{"compound": "CsCd2", "space_group": "Cmcm, orthorhombic", "method": "DFT (r2SCAN)", "ΔHf [eV per atom]": -0.06}
{"compound": "Na2SnI4", "space_group": "Cmcm, orthorhombic", "method": "r²SCAN+rVV10", "volume per atom [Å³/atom]": 37.1}
{"compound": "TiAuCd3", "space_group": "P4/nmm, tetragonal", "method": "r²SCAN+rVV10", "maximum plasma frequency over all directions [eV]": 6.24, "ħω_p,max − ħω_p,min [eV]": 2.71}
{"compound": "Li3ScGeO5", "space_group": "P1", "method": "r²SCAN+rVV10", "net magnetic moment μ [Bohr magnetons per atom]": 0.00}
{"compound": "NaPoI", "space_group": "P4/nmm, tetragonal", "method": "DFT (PBE)", "crystal density [g/cm3]": 4.63, "cohesive energy of the solid [eV per atom]": 2.35, "electronic density of states at the Fermi level N(EF) [per eV per atom]": 0.26}
{"compound": "BiBO3", "space_group": "Cc, monoclinic", "method": "DFT (r2SCAN)", "volume per atom [Å³/atom]": 12.9, "experimental value": "BiBO3 (P21/c): volume = 13.07 Å³/atom (diffraction)"}
{"compound": "rock-salt TiN", "space_group": "Fm-3m, cubic", "method": "DFT (r2SCAN)", "electrical resistivity due to phonon scattering at 300 K in the direction of highest conductivity, calculated with r²SCAN [micro-ohm cm]": 16.48, "ρ_max/ρ_min over crystal directions in r2SCAN": 1, "resistivity due to phonon scattering at 77 K, calculated with Ziman's formula [micro-ohm cm]": 1.19, "r2SCAN phonon-limited TCR at 300 K [% per K]": 0.43, "Drude relaxation time at 300 K (r2SCAN) [fs]": 4.8, "r2SCAN plasma frequency [eV]": 7.86, "experimental value": "plasma energy = 7 eV"}
{"compound": "Li2SiN2", "space_group": "I-42d", "method": "r²SCAN+rVV10", "volume per atom [Å³/atom]": 9.0}
{"compound": "Hg3GeF6", "space_group": "R-3", "method": "hybrid DFT (HSE06)", "calculated Eg (direct) [eV]": 3.36}
{"compound": "CsHfOF3", "space_group": "Pmmm, orthorhombic", "method": "r²SCAN+rVV10", "lowest optic-mode frequency ω_opt,min [cm⁻¹]": -68, "highest optical phonon frequency for q → 0 including the nonanalytic term [cm⁻¹]": 784}
{"compound": "Ca2CuAlSi2", "space_group": "P-6m2, hexagonal", "method": "DFT (r2SCAN)", "net magnetic moment μ [Bohr magnetons per atom]": 0.00}
{"compound": "Na3GaAl2F12", "space_group": "P1, triclinic", "method": "DFT (r2SCAN)", "net magnetic moment μ [Bohr magnetons per atom]": 0.00}